Hf4WC5 (space group No. 166) by MACE-MPA-0 (machine-learned potential) → bulk modulus 312 GPa
RbF (rubidium fluoride) (space group No. 216) by PBE+D3(BJ) → bulk modulus 19 GPa [expt.: RbF (NaCl structure, Fm-3m): bulk modulus 27.72 GPa (298 K, from single-crystal elastic constants)]
TiMoRu2 (space group No. 123) by PET-OMAD-S (machine-learned potential) → bulk modulus 250 GPa
LaAg (space group Pm-3m) by CHGNet 0.3.0 (machine-learned potential) → bulk modulus 49 GPa [expt.: bulk modulus 48.9 GPa (270 K, from measured elastic constants)]